Simulation summary

## yttrium (P63/mmc, no. 194), 6 GPa
PBE results
volume per atom: 29.0 Å^3/atom

## NbWO4 (Cmmm, no. 65), -0.8% (100) biaxial strain
PET-MAD-S 1.6 (machine-learned potential) results
volume per atom: 11.2 Å^3/atom

## hexagonal tungsten carbide (P-6m2, no. 187), +1% (0001) biaxial strain
PBEsol results
volume per atom: 10.5 Å^3/atom
measured: unstrained WC (P-6m2): volume = 10.32 Å³/atom (diffraction)

## 4H-Ge (P63/mmc), -2% biaxial strain in the (0001) plane
GFN1-xTB (tight binding) results
volume per atom: 23.7 Å^3/atom
measured: unstrained Ge (Fd-3m): volume = 22.64 Å³/atom (298 K, diffraction)

## gallium (Cmce, no. 64)
PBEsol results
volume per atom: 19.4 Å^3/atom
measured: volume = 19.59 Å³/atom (diffraction)

## Pb2SnHgTe4 (P4/mmm), +1.5% biaxial strain in the (110) plane
PET-MAD-S 1.6 (machine-learned potential) results
volume per atom: 33.9 Å^3/atom

## wurtzite GaAs (P63mc), -0.8% uniaxial strain along [1-100]
PBEsol results
volume per atom: 22.9 Å^3/atom
measured: unstrained GaAs (F-43m): volume = 22.59 Å³/atom (diffraction)

## GeSi2O6 (C2, no. 5), -0.75% uniaxial strain parallel to [001]
PBE results
volume per atom: 13.6 Å^3/atom

## HfTaNi6 (P-6m2)
PBE results
volume per atom: 12.6 Å^3/atom

## VTaC2 (P2/m, no. 10)
LDA results
volume per atom: 9.8 Å^3/atom

## Ni6In2BiSb (Pmm2), +1% biaxial strain in the (100) plane
PET-OMat-S (machine-learned potential) results
volume per atom: 16.4 Å^3/atom

## Sc2PBr2Cl (Pmmm), -2% biaxial strain in the (010) plane
PET-OMat-S (machine-learned potential) results
volume per atom: 24.0 Å^3/atom

## ordered TiCoGe0.5Si0.5 (P-6, no. 174), +3% uniaxial strain parallel to [0001]
r2SCAN results
volume per atom: 13.2 Å^3/atom

## Co2OSeI2 (Pmm2)
rev-vdW-DF2 results
volume per atom: 20.5 Å^3/atom

## PdPtGeSi (Pm, no. 6), -2.4% uniaxial strain parallel to [001]
r2SCAN results
volume per atom: 15.5 Å^3/atom

## LuTaO4 (P2/c)
r²SCAN+D3(BJ)-ATM results
volume per atom: 11.8 Å^3/atom
measured: volume = 11.92 Å³/atom (diffraction)

## ordered W0.5Mo0.5Se2 (C2/m, no. 12)
PBE+D3(BJ) results
volume per atom: 19.8 Å^3/atom

## scandium nitride (P-6m2, no. 187)
PBEsol results
volume per atom: 11.5 Å^3/atom
measured: ScN (Fm-3m): volume = 11.46 Å³/atom (diffraction)

## Ba2TiSnO6 (P4mm, no. 99)
PET-OMAD-S (machine-learned potential) results
volume per atom: 13.4 Å^3/atom

## ordered In0.4Ga0.6P0.8As0.2 (Imm2, no. 44), +1.6% (010) biaxial strain
PBE results
volume per atom: 24.1 Å^3/atom

## InLi2F3 (Immm, no. 71), 4.5 GPa
PBEsol results
volume per atom: 11.4 Å^3/atom

## Sc2Hf3C4O (R3m, no. 160)
PBEsol results
volume per atom: 12.2 Å^3/atom

## TiAlO3 (R3c, no. 161), +1% uniaxial strain parallel to [1-100]
SevenNet-l3i5 (machine-learned potential) results
volume per atom: 9.8 Å^3/atom

## hollandite-type KCr4O8
PBE+U results
volume per atom: 11.4 Å^3/atom

## EuGa4 (I4/mmm, no. 139)
PBE results
volume per atom: 20.8 Å^3/atom
measured: volume = 20.94 Å³/atom (diffraction)

## TaSiC2 (P3m1)
MACE-MPA-0 (machine-learned potential) results
volume per atom: 12.3 Å^3/atom

## ZnGePAs (I212121, no. 24), -2% uniaxial strain parallel to [010]
PBE results
volume per atom: 21.8 Å^3/atom

## fluorite cadmium fluoride (Fm-3m, no. 225)
MACE-MPA-0 (machine-learned potential) results
volume per atom: 13.8 Å^3/atom
measured: volume = 13.03 Å³/atom (diffraction)

## ordered Ba0.5Sr0.5TiO3 (P4/mmm, no. 123), 3 GPa
rev-vdW-DF2 results
volume per atom: 12.3 Å^3/atom

## antimony pentoxide (P21/c, no. 14), +1.6% (100) biaxial strain
PBEsol results
volume per atom: 11.8 Å^3/atom
measured: unstrained Sb2O5 (C2/c): volume = 11.37 Å³/atom (diffraction)

## ordered BaZr0.5Ti0.5O3 (P4/mmm, no. 123), -2.25% (001) biaxial strain
PBE results
volume per atom: 13.6 Å^3/atom

## ordered InP0.5As0.5 (P-4m2, no. 115), 1 GPa
GFN1-xTB (tight binding) results
volume per atom: 26.8 Å^3/atom